DFT results

| crystal | symmetry | system | method | result | experimental value |
|---|---|---|---|---|---|
| Cr3WV2 | Cmmm, No. 65 | - | r2SCAN | elastic shear modulus 88 GPa; Young's modulus 216 GPa | - |
| cubic BaF2 | - | - | DD-RSH-CAM with spin-orbit coupling | calculated energy band gap 12.42 eV | band gap 11.0 eV (cubic fluorite) |
| V2NaO4 | C2/c, No. 15 | - | r2SCAN+U | K0 83 GPa | - |
| TiLi11Sb5 | Cm, No. 8 | - | r2SCAN | dh 4.2 pC/N; maximum shear piezoelectric coefficient 11.4 pC/N; max. thickness-shear k² 1.5 % | - |
| B2 PdCa (111) | - | - | r2SCAN | WF 3.10 eV | - |
| SnCs2Se3 | C2/m, No. 12 | - | r2SCAN+rVV10 | BTE-calculated LTC along the a axis at 300 K using r2SCAN 0.26 W/m·K; κ_lat,b (300 K, BTE, r2SCAN) 0.48 W/m·K; c-axis lattice thermal conductivity at 300 K from the Boltzmann transport equation with r2SCAN 0.26 W/m·K; Λ50 at 300 K (phonon BTE, r2SCAN) 3.5 nm; isotopically pure average lattice thermal conductivity at 300 K (r2SCAN, BTE) 0.36 W/m·K; relative weight of four-phonon processes in the scattering of heat-conducting phonons at 300 K (r2SCAN Boltzmann transport) 30.4 % | - |
| monoclinic MnLi2O3 | - | - | HSE06 | calculated energy band gap 4.13 eV | optical gap 2.03 eV (roughly, at an unstated temperature, from the optical absorption edge) |
| ZnCu2SiSeS3 | Pc, No. 7 | - | r2SCAN | K0 82 GPa | - |
| C8N2F4 | P2_12_12_1, No. 19 | - | r2SCAN+rVV10 | ΔHf -0.33 eV per atom | - |
| WCr2O6 | Pbcn, No. 60 | - | r2SCAN+U+rVV10 | cell volume per atom 10.3 A^3/atom | WCr2O6 (P42/mnm): volume 10.35 Å³/atom (diffraction) |
| GaNbTi | P6_3/mmc, No. 194 | - | r2SCAN | elastic shear modulus 87 GPa; Young's modulus 220 GPa | - |
| In2Ca3Si3O12 garnet | - | - | r2SCANh | ΔHf -2.96 eV per atom | - |
| chalcopyrite BeGeAs2 | - | - | perturbation theory (r2SCAN) | ε∞ used in AMSET 11.1 | - |
| InAu2Ag2 (010) | C2/c, No. 15 | - | r2SCAN | surface formation energy 0.79 J/m^2 | - |
| InNi2Y2 (100) | P4/mbm, No. 127 | no spin | r2SCAN | WF 3.05 eV | - |
| InMgCuTe3 | Cm, No. 8 | - | HSE06 | largest eigenvalue of the κl tensor at 300 K (HSE06 + BTE) 6.98 W/m·K; κL enhancement of the isotopically pure crystal over natural abundance at 300 K in HSE06 1.53 % | - |
| ScLaNaSbO6 (110) | P2_1, No. 4 | - | r2SCAN | surface formation energy 1.25 J/m^2 | - |
| Pd4As3Se5 | R3, No. 146 | - | r2SCAN | mass density 7.40 g/cm³; formation energy with respect to competing phases 15 meV per atom; cohesive energy 3.49 eV per atom; DOS at EF 0.44 per eV per atom | - |
| K2HgSnSe4 | I-42m | - | Boltzmann equation in r2SCAN | wave-like tunneling fraction of the lattice thermal conductivity at 300 K from the Boltzmann transport equation with r2SCAN 16.94 %; lattice thermal conductivity anisotropy κ_max/κ_min at 300 K (r2SCAN) 2.64; lattice thermal conductivity along the least conductive direction at 300 K (r2SCAN) 0.44 W/m·K; r2SCAN average phonon linewidth-to-frequency ratio at 300 K 6.7 %; r2SCAN BTE lattice thermal conductivity at 300 K, averaged over x, y and z 0.68 W/m·K | - |
| rock salt LaTe | Fm-3m, No. 225 | - | the Boltzmann equation for a metal (r2SCAN, scaled by Ziman's formula, with PBEsol's spin-orbit correction) | phonon-limited resistivity at 77 K from the Ziman formula (r2SCAN, including any spin-orbit correction) 6.55 μΩ-cm | - |
| Cd4Te3Se | I-42m | bands: hse06, direction: fastest, kelvin: 300, field: 100, length: 50 | ensemble Monte Carlo (on r2SCAN's valleys corrected by HSE06) | electron ⟨v⟩ over the first 50 nm travelled at F = 100 kV/cm 4.17 10⁷ cm/s; Monte Carlo electron mobility along the field 1300 cm²/Vs | - |
| ZrGe2O6 | P4_2/mnm, No. 136 | - | r2SCAN+rVV10 | K0 238 GPa | - |
| Be3ZnTe4 | P-43m, No. 215 | - | r2SCAN | BTE-calculated LTC along the a axis at 300 K using r2SCAN 24.18 W/m·K; κ_lat,b (300 K, BTE, r2SCAN) 24.18 W/m·K; c-axis lattice thermal conductivity at 300 K from the Boltzmann transport equation with r2SCAN 24.18 W/m·K; Λ50 at 300 K (phonon BTE, r2SCAN) 140.9 nm; isotopically pure average lattice thermal conductivity at 300 K (r2SCAN, BTE) 27.29 W/m·K; relative weight of four-phonon processes in the scattering of heat-conducting phonons at 300 K (r2SCAN Boltzmann transport) 8.3 % | - |
| MgCdSn2P4 | I-4 | - | HSEsol | calculated min. direct gap 1.72 eV; calculated Eg^SOC 1.70 eV; mass density 4.20 g/cm³; formation energy with respect to competing phases 6 meV per atom | - |